Within SOGGA, Na2FeGeS4 (C2, #5) (UUD spin structure) (remark: doubtful: the gap is so narrow that the bands may be crossed or inverted) is found to have a calculated electronic band gap of 0.03 eV. Fe4Ni2GaGe (P-4m2, #115) was studied in r2SCAN-L, where its calculated electronic band gap equals 0.00 eV. Ga4Al2PSb5 (P3m1, #156) was studied in HSE, where its calculated electronic band gap equals 0.46 eV. Cu2CdSiTe4 (Ama2, #40) (applied [100]–[010] shear of +2.25%) was studied in GGA-PBEsol (remark: doubtful: the gap is so narrow that the bands may be inverted), where its electron effective mass equals 0.07 m_e. CaV2O6 (C2/m, #12) ([010] axis strained by -1.5%, remaining dimensions unchanged) was studied in r²SCAN, where its calculated electronic band gap equals 3.16 eV. Within r²SCAN, CuYS2 (P-4m2) is found to have an onset of the high-absorption region (α ≥ 10/μm) of 2.505 eV, a R at 589 nm of 27.05 %, a refractive index n (λ = 589 nm) of 3.164, an extinction coefficient κ (λ = 589 nm) of 0.091, a refractive index n (λ = 193 nm) of 2.166 and an extinction coefficient κ (λ = 193 nm) of 1.482. SrPbH2O2ClBr (P3m1, #156) (under uniaxial strain of -0.8% in the [11-20] direction) was studied in HSE, where its length of lattice vector a equals 4.202 angstrom, its cell parameter along the c axis equals 10.32 angstrom, its volumetric mass density equals 4.699 g/cm^3, its average nearest-neighbor distance equals 1.826 angstrom, its shortest Pb–X distance (X in the first shell) equals 2.508 angstrom and its longest center-to-vertex distance in the Pb coordination polyhedron equals 2.522 angstrom. Within r²SCAN, Zr2RuCo (R-3m, #166) (remark: not the ground state) is found to have a total magnetic moment per atom of 0.00 μB/atom. ZrTiSi (Pnma, #62) was studied in GGA-PBEsol, where its density of electronic states g(E) within roughly 0.4 eV on either side of the Fermi level equals 0.991 states/eV per atom. Within SevenNet-l3i5 (machine-learned potential), Cu2SnTe3 (Imm2, #44) is found to have a volume of 29.4 Å³/atom. SrAg6As2 (P4/mmm, #123) (pressurized to 3 GPa) was studied in GGA-PBEsol, where its density of electronic states g(E) within roughly 0.2 eV on either side of the Fermi level equals 0.343 states/eV per atom. Within HISS, MoPdPt (Cmmm, #65) is found to have a volume of 14.8 Å³/atom. Within TM, FeRu3 (I4/mmm) (remark: not the ground state) is found to have a volume of 13.0 Å³/atom. Within MACE-MPA-0 (machine-learned potential), La8P4Se2S (C2/m, #12) (under uniaxial strain of -0.8% in the [010] direction) is found to have a ΔE vs. the undeformed cell of 0.788 meV/atom and a uniaxial normal stress (compression negative) of -1.105 GPa. Within HSE, ZrPt2Ga (P4_2/mmc, #131) is found to have a density of electronic states g(E) within roughly 0.4 eV on either side of the Fermi level of 0.414 states/eV per atom. C10H6S2 (P-1) was studied in LDA, where its electron effective mass equals 1.64 m_e. VSCl (C2/m) was studied in rev-vdW-DF2, where its length of lattice vector a equals 11.91 angstrom, its b equals 3.226 angstrom, its cell parameter along the c axis equals 5.707 angstrom, its volumetric mass density equals 3.611 g/cm^3, its average nearest-neighbor distance equals 2.342 angstrom and its lattice angle β of the conventional cell equals 96.74 degrees. LaPt2GeSb (P4/nmm, #129) was studied in LDA (remark: doubtful: it includes the strain energy of another functional's geometry), where its formation energy from the elements equals -0.94 eV per atom. Within GGA-PBEsol, Cd2InVAs4 (I-4, #82) (biaxially strained by -0.75% in the (001) plane) is found to have a density of electronic states g(E) within roughly 0.2 eV on either side of the Fermi level of 0.185 states/eV per atom, a ΔE vs. the undeformed cell of 0.466 meV/atom and a mean in-plane stress (negative in compression) of -0.377 GPa. Within N12, HgSnZn2Te4 (C2/m, #12) is found to have a density of electronic states g(E) within roughly 0.2 eV on either side of the Fermi level of 0.246 states/eV per atom. Within LDA, 1T-NbSe2 (P-3m1) (-2.4% uniaxial strain along [11-20]) is found to have a density of electronic states g(E) within roughly 0.2 eV on either side of the Fermi level of 0.521 states/eV per atom, a ⟨vF⟩ of 5.397 10⁵ m/s, a ΔE vs. the undeformed cell of 5.831 meV/atom and a uniaxial normal stress (compression negative) of -3.781 GPa. Within RPA@r2SCAN, Sr2Sn3O8 (C2/m) is found to have a formation energy from the elements of -2.38 eV per atom. Within PET-OMat-S+D3(BJ) (machine-learned potential), hexagonal ZnIn2S4 (P-3m1) is found to have a volume of 23.2 Å³/atom. When ZnIn2S4 (P-3m1) is measured, the volume is 22.63 Å³/atom (diffraction). C18H10Cl2O2S2 (P-1) (-1.5% uniaxial strain along [100]) was studied in LDA, where its calculated direct band gap equals 1.246 eV. Experimentally, unstrained C18H10Cl2O2S2 (P-1) has an optical gap of 2.08 eV (295 K, optical spectroscopy). Within r²SCAN, MgZn2SSe2 (Imm2, #44) is found to have a calculated electronic band gap of 2.36 eV. Within PET-OMat-S (machine-learned potential), Mg3Zn3Se5Te (P3m1) is found to have a Voigt–Reuss–Hill shear modulus of 19.10 GPa, a VRH-averaged elastic modulus E of 50.41 GPa, a c11 of 74.08 GPa, a c12 of 36.91 GPa, a c13 of 28.89 GPa and a c33 of 82.28 GPa. Within HSE12s, Li2MgTiS4 (I-4, #82) is found to have a calculated direct band gap of 3.880 eV. Within BEEF-vdW, ordered Zn0.25Hg0.75Te (P-43m, #215) is found to have a formation energy from the elements of -0.14 eV per atom. Within GGA-PBEsol, CoAg6 (R-3m) is found to have a total magnetic moment per atom of 0.24 μB/atom. Within LDA, RbCuWO4 (I-4, #82) (+3% biaxial strain in (001), no Poisson relaxation) is found to have a calculated direct band gap of 2.127 eV. Within MACE-MPA-0 (machine-learned potential), Sc4Al3Ge (Pmm2, #25) is found to have a frequency of the lowest Γ-point optical mode (negative values denote imaginary frequencies) of 75.92 1/cm. Within r²SCAN, YNbSe4 (I4_1/a, #88) is found to have a hole effective mass mh* harmonically averaged over directions of 0.838 m_e.